compound & space group & experimental value & theory & average volume per atom [Å³ per atom] \\
\hline
YPt2 & Imma & YPt2 (Fd-3m): volume 18.12 Å³/atom (diffraction) & DFT-r2SCAN & 20.0 \\
Hf2ZrN4 & Cmcm & - & DFT-HSE06 & 11.9 \\
Pt2CuIn & P4/mmm & - & DFT-r2SCAN & 15.4 \\
LiCuTe & No. 216 & - & DFT-r2SCAN & 20.0 \\
Sc3CoC4 & Immm & volume 11.11 Å³/atom (293 K, diffraction) & DFT-r2SCAN & 11.0 \\
SrCoRuO$_5$ & No. 15 & - & DFT-r2SCAN & 12.8 \\
TiV$_2$O$_6$ & No. 136 & - & DFT-HSE06 & 9.9 \\
YCrO$_3$ & No. 62 & - & DFT-r2SCAN & 10.9 \\
Ti$_2$Ni$_2$Be$_{15}$ & No. 166 & - & DFT-r2SCAN & 9.0 \\
antiperovskite Ca3BiN & Pm-3m & volume 23.36 Å³/atom (diffraction) & DFT-r2SCAN & 23.3 \\
Sr$_2$FeH$_6$ & No. 225 & - & DFT-r2SCAN & 11.3 \\
β-HgS & - & volume 25.05 Å³/atom (diffraction) & DFT-r2SCAN & 26.0 \\
AlGeS & No. 166 & - & DFT-r2SCAN & 22.8 \\
Sc7Mn6Ge8 & I4/mmm & - & DFT-r2SCAN & 17.2 \\
perovskite KMgH$_3$ & - & volume 13.04 Å³/atom (diffraction) & DFT-r2SCAN & 12.7 \\
Y3Pd2Ga9 & Immm & - & DFT-r2SCAN & 18.0 \\